Calculated properties

PET-OMat-S (machine-learned potential) gives Li2CaAsP (Fmm2) (Fmm2 order) an E_f of -0.82 eV per atom.

MS0 predicts that Au₂Cr₂O₇ (C2/m, no. 12) (remark: doubtful: it includes the strain energy of another functional's geometry) has an E_f of -1.01 eV per atom.

WC predicts that C15 ZrZn2 (Fd-3m) has a density of states within about 0.2 eV of the Fermi energy of 1.265 states/eV per atom.

PET-MAD-S 1.6 (machine-learned potential) predicts that Pb₂Zn₃S₄Se (R3m, no. 160) (remark: without LO-TO splitting) has a maximum zone-center phonon frequency (no LO-TO splitting) of 321 cm⁻¹.

LDA+U gives Cs2UO2Cl4 (C2/m) (remark: doubtful) an electron effective mass of 8.11 mₑ.

LDA gives RbZn₄As₃ (P4/mmm, no. 123) a V/N of 20.7 Å³/atom. As measured, it has a volume of 22.52 Å³/atom (200 K, diffraction).

rVV10 predicts that C32H30O8S2 (P-1) (at 2 GPa) (remark: doubtful) has an electron effective mass of 3.72 mₑ.

HSE06 predicts that Sr2ZrTiO6 (Fm-3m) has a theoretical direct gap Eg,dir of 4.016 eV.